Computed values

When tetragonal Cs2IrCl4Br2 [I4/mmm] is calculated with LDA, the magnetic moment is 0.11 μB/atom.
We ran PBEsol on the (11-20) surface of AgSb3 [R-3m] (12.6 Å film) (remark: doubtful: the cell's symmetry or starting geometry may have kept it from a lower structure) and found that its surface energy is 0.56 J/m2.
We ran optB86b-vdW on the (100) surface of tetragonal titanium palladium silicide (Ti2PdSi2) [P4/mbm] (9.3 Å thick film) and found that its calculated band gap is 0.00 eV.
We ran DD-RSH-CAM on the neutral point defect As_{P} (site 3 of 4) in monoclinic ordered In0.125Ga0.875P0.875As0.125 [Cm] (32 atoms/cell) and found that its calculated widest gap near the Fermi level is 2.076 eV and its calculated gap between filled and empty levels is 2.076 eV.
When the (110) surface of LiMoOsAl [F-43m] (6.4 Å film) is calculated with r2SCAN, the work function is 4.05 eV.
When the neutral point defect Mo_{Se} (next to 2 Mo and 1 Pt) in a sheet of platinum vanadium molybdenum selenide (PtVMoSe6) (27 atoms/cell) is calculated with optB86b-vdW (remark: doubtful), the work function is 5.36 eV.
We ran HSE06 on the point defect Bi_{Si} (site 1 of 3) in CaSiO3-walstromite (1 out of 6) and found that its lattice constant a is 6.798 Å, its lattice constant b is 6.814 Å, its lattice constant c is 9.112 Å, its mean distance from the doped site to its 4 nearest neighbours is 2.093 Å and its change in volume per atom is 4.879 %.
When orthorhombic Y-Cu compound Y3Cu2 [Cmmm] is calculated with r2SCAN, the lattice constant a is 4.481 Å, the lattice constant b is 14.10 Å, the lattice constant c is 3.830 Å, the density is 5.405 g/cm³, the mean distance to the nearest neighbour is 2.748 Å and the shortest distance between two atoms is 2.594 Å.
We ran MS-PBEl on the point defect Ga_{Ge} (next to 5 Ni and 4 Pt) in tetragonal platinum nickel germanide (PtNi3Ge2) [P4mm] (12.5% Ga-doped) and found that its density of states within about 0.4 eV of the Fermi level is 0.279 states/eV per atom.
We ran PBEsol on the neutral point defect Mn_{V} in tetragonal V-Cr-Mn compound VCr2Mn3 [P4/mmm] (24 atoms/cell) and found that its density of states within about 0.4 eV of the Fermi level is 1.325 states/eV per atom, its spin polarisation near the Fermi level is 7.56 %, its net spin moment of the cell is 3.216 μB and its largest spin moment on one atom is 2.275 μB.
When a neutral Zn-on-Co antisite in CoZnO2 [Pc] (32-atom cell) is calculated with PBEsol, the density of states within about 0.4 eV of the Fermi level is 0.422 states/eV per atom, the spin polarisation near the Fermi level is -10.10 %, the net spin moment of the cell is 3.018 μB and the largest spin moment on one atom is 2.235 μB.
When the (111) surface of ceria (CeO2) (6.2 Å thick film) is calculated with optB88-vdW, the ionization potential is 6.37 eV. When CeO2 (Fm-3m) is measured, the ionisation energy is 7.55 eV (film, (111) face, photoelectron spectroscopy).
We ran r2SCAN on In substituting for Al in Ca3Al2Si2 [C2/m] (1 in 10) and found that its lattice constant a is 6.122 Å, its lattice constant b is 18.54 Å, its lattice constant c is 4.095 Å, its mean distance from the doped site to its 3 nearest neighbours is 2.605 Å and its change in volume per atom is 0.836 %.
When tetragonal Hf-Zn-In compound Hf3Zn2In [P4/mmm] is calculated with HSE06, the density of states within about 0.4 eV of the Fermi level is 0.630 states/eV per atom.
When the (010) surface of monoclinic silver manganese fluoride (Ag3MnF7) [Cm] (3.5 Å thick film) is calculated with HSE06 (remark: doubtful: this k-mesh is coarse for a metal), the electron affinity is 4.45 eV.
When the (001) surface of tetragonal scandium titanium silicide (ScTiSi) [P4/nmm] (14.3 Å thick film) is calculated with PBEsol, the work function is 3.21 eV.
We ran HSE06 on Na3Ag2AuC6 [C2/m] and found that its formation energy is 0.33 eV/atom.
We ran vdW-DF2 on the (110) surface of tetragonal Ru-Cu-Al compound Ru4CuAl5 [P4/m] (9.3 Å thick film) (remark: doubtful: it includes the strain energy of another functional's geometry) and found that its surface energy is 2.34 J/m2.
We ran HSE06 on the (010) surface of FePd2Ni6 [C2/m] (7.1 Å film) (remark: doubtful: it includes the strain energy of another functional's geometry) and found that its surface energy is 1.58 J/m2.
We ran optB88-vdW on Sr substituting for Ba in Ba3MnN3 [P63/m] (1 in 12) (remark: doubtful) and found that its net spin moment of the cell is 3.864 μB.
When the point defect B_{Ga} in chalcopyrite AgGaS2 (25% B-doped) is calculated with PBEsol, the calculated widest gap near the Fermi level is 1.302 eV and the calculated gap between filled and empty levels is 1.302 eV. In the lab, undoped AgGaS2 (I-42d) shows a band gap of 2.64 eV (300 K, direct, absorption).
We ran PET-OMAD-S (machine-learned potential) on monoclinic Ba4Mg4Bi2SbAsH4 [Pm] and found that its volume is 24.3 Å³/atom.
We ran PET-MAD-S 1.6 (machine-learned potential) on monoclinic yttrium titanium nitride (Y5TiN6) [C2/m] and found that its shear modulus (Hill average) is 125.6 GPa, its Young's modulus (Hill average) is 298.9 GPa, its Poisson's ratio (Hill average) is 0.190, its longitudinal speed of sound in a polycrystal is 7.537 km/s, its transverse speed of sound in a polycrystal is 4.662 km/s and its elastic Debye temperature is 638.1 K.
We ran SevenNet-l3i5 (machine-learned potential) on the point defect O_{N} (site 3 of 4) in rhombohedral yttrium scandium indium nitride (Y3Sc3In2N8) [R-3m] (1 out of 24) and found that its substitution energy is -2.72 eV.